Calculated properties

Within rev-vdW-DF2, orpiment (arsenic trisulfide) [P2$_{1}$/c, No. 14] is found to have a longitudinal speed of sound of 3.33 km/s, a transverse speed of sound of 2.01 km/s and a Debye temperature of 216 K. As measured, As2S3 (amorphous) has a longitudinal speed of sound of 2.6 km/s (298 K), a transverse speed of sound of 1.49 km/s (290 K) and a Debye temperature of 171 K (from elastic constants, sound velocities).
monoclinic CaSi$_{2}$O$_{5}$ was studied in rVV10, where its elastic constant C33 equals 344 GPa, its elastic constant C44 equals 22.9 GPa and its elastic constant C66 equals 85.4 GPa.
Within RPBE, orthorhombic lanthanum gallate [Pnma, No. 62] is found to have a theoretical band gap of 3.14 eV. In the lab, it shows a band gap of 4.4 eV (orthorhombic perovskite).
Mg$_{3}$Al$_{2}$Si$_{3}$O$_{12}$ [Ia-3d, No. 230] was studied in BEEF-vdW, where its volume equals 9.7 Å³/atom. In experiments on it, the volume is 9.39 Å³/atom (diffraction).
dhcp lanthanum [P6$_{3}$/mmc, No. 194] was studied in revTPSS, where its bulk modulus equals 26 GPa. In the lab, La (P63/mmc) shows a bulk modulus of 26.6 GPa (298 K).
B19 TiPd [Pmma] was studied in optB86b-vdW, where its net moment equals 0.00 μB/atom.
LiYbW2O8 [P2/c] was studied in HSE06, corrected for spin-orbit coupling, where its theoretical band gap equals 4.41 eV.
Within vdW-DF-cx, Bi3O4Cl [C2/c] is found to have a volume of 17.2 Å³/atom. When it is measured, the volume is 18.66 Å³/atom (293 K, diffraction).
MnGeP2 [I-42d] was studied in optB86b-vdW, where its spin moment of Mn equals 3.36 μB.
Within B3LYP, gray antimony (Sb) (remark: it relaxed far from the starting structure) is found to have a lattice constant a of 4.190 Å and a lattice constant c of 29.729 Å. Experiment gives Sb (R-3m) a = 4.308, c = 11.274 Å.
Within BLYP, Ba$_{2}$ZnSi$_{2}$O$_{7}$ [C2/c, No. 15] (remark: of the electrons alone, at long wavelengths) is found to have a refractive index of 1.75 and a birefringence of 0.0248.
NaBa4Sb3O12 [Im-3m] (on the r2SCAN+rVV10 structure) was studied in r²SCAN (remark: of the electrons alone, at long wavelengths), where its refractive index equals 2.00 and its birefringence equals 0.000.
rock-salt calcium telluride [Fm-3m, No. 225] (lattice parameters and atomic positions from r2SCAN+rVV10) was studied in B3LYP, where its theoretical band gap equals 2.81 eV. In the lab, CaTe (Fm-3m) shows an optical gap of 4.1 eV.
Na$_{2}$In$_{2}$GeSe$_{6}$ [Cc, No. 9] (lattice parameters and atomic positions from r2SCAN+rVV10) was studied in HISS, where its theoretical band gap equals 2.74 eV. When it is measured, the band gap is 2.47 eV (powder, UV-vis-NIR diffuse reflectance).
wolframite-type magnesium tungstate [P2/c, No. 13] (using the r²SCAN-relaxed structure) was studied in r²SCAN with independent particles and HSE06's gap, where its electronic permittivity equals 4.40.
calcium dialuminate (CaAl$_{4}$O$_{7}$) [C2/c, No. 15] was studied in rVV10, where its volume equals 12.8 Å³/atom. In experiments on CaAl4O7 (C2/c), the volume is 12.43 Å³/atom (diffraction).
W$_{5}$B$_{21}$ [P6$_{3}$/m, No. 176] was studied in HSE06+D3 (remark: perhaps far from converged in the k-mesh), where its isotropic shear modulus equals 281 GPa, its isotropic Young's modulus equals 650 GPa and its isotropic Poisson's ratio equals 0.158.
Tl$_{2}$BiP$_{2}$S$_{7}$ [C2/c, No. 15] was studied in HSE06, where its theoretical band gap equals 2.98 eV.
Within SCAN, scheelite strontium tungstate is found to have an energy of formation of -2.88 eV/atom. In experiments on it, the formation enthalpy is -1635 kJ/mol, or -2.8243 eV/atom (298 K).
Within r²SCAN, β-lead fluoride is found to have an isotropic shear modulus of 24.7 GPa, an isotropic Young's modulus of 66.9 GPa, an isotropic Poisson's ratio of 0.356, an elastic constant C11 of 113 GPa, an elastic constant C12 of 59.2 GPa and an elastic constant C13 of 59.2 GPa. Experiment gives it a shear modulus of 22.43 GPa (fluorite, 298 K, Hill average of single-crystal elastic constants, resonance), a Young's modulus of 60.6 GPa (β), a Poisson's ratio of 0.334 (fluorite, single crystal, 298 K, Hill average of single-crystal constants, resonance), a C11 of 88.8 GPa (fluorite, single crystal) and a C12 of 47.2 GPa (fluorite, single crystal).
Within PBE0, monoclinic chromium(III) chloride is found to have a volume of 26.3 Å³/atom. As measured, CrCl3 (P3212) has a volume of 22.60 Å³/atom (diffraction).
Mn$_{3}$Sn [P6$_{3}$/mmc, No. 194] was studied in rVV10, where its longitudinal speed of sound equals 5.17 km/s, its transverse speed of sound equals 2.68 km/s and its Debye temperature equals 364 K.
hafnium tin carbide MAX phase was studied in PBE0, where its energy of formation equals -0.83 eV/atom.
ZrIrSn [P-62c] was studied in revPBE, where its volume equals 19.7 Å³/atom. Measurements on ZrIrSn (P-62m) find a volume of 18.88 Å³/atom (diffraction).
alpha-silver gallium oxide was studied in HSE06, where its elastic constant C33 equals 443 GPa, its elastic constant C44 equals 14.3 GPa and its elastic constant C66 equals 80.2 GPa.
cubic praseodymium dihydride was studied in SCAN, where its lattice constant a equals 5.545 Å. Experiment gives PrH2 (Fm-3m) a = 5.518 Å (β (fluorite), 300 K).
Within revPBE+D3, L21 Ni$_{2}$TiIn is found to have a spin moment of Ni of 0.00 μB and a spin moment of Ti of 0.00 μB.
Within r²SCAN, Na [Im-3m] is found to have an isotropic shear modulus of 2.91 GPa, an isotropic Young's modulus of 7.77 GPa, an isotropic Poisson's ratio of 0.332, an elastic constant C11 of 8.8 GPa, an elastic constant C12 of 7.2 GPa and an elastic constant C13 of 7.2 GPa. As measured, it has a shear modulus of 2.52 GPa (bcc), a Young's modulus of 6.8 GPa (bcc, 298 K), a Poisson's ratio of 0.315, a C11 of 7 GPa (single crystal, 300 K) and a C12 of 6.3 GPa (single crystal, 298 K).
Within r²SCAN+D4, Co$_{4}$Nb$_{2}$O$_{9}$ [P-3c1, No. 165] is found to have a volume of 10.7 Å³/atom. As measured, Co4Nb2O9 (P-3c1) has a volume of 10.96 Å³/atom (diffraction).
Within PBEsol, B2 LuIr [Pm-3m, No. 221] is found to have an energy of formation of -0.87 eV/atom. Experimentally, it has a formation enthalpy of -171 kJ/mol (298 K, high temperature calorimetry).
Within r²SCAN+U, orthorhombic YFeO3 [Pnma] is found to have a theoretical band gap of 2.69 eV. Experiment gives YFeO3 (Pnma) a band gap of 2.6 eV (n-type electrode).
germanium (Ge) was studied in OFR2, where its TO phonon at Γ equals 295 cm⁻¹ and its LO phonon at Γ equals 295 cm⁻¹. In experiments on it, the zone-centre TO phonon is 298 cm⁻¹ (diamond, 300 K, Raman) and the zone-centre LO phonon is 300 cm⁻¹ (diamond, degenerate with TO).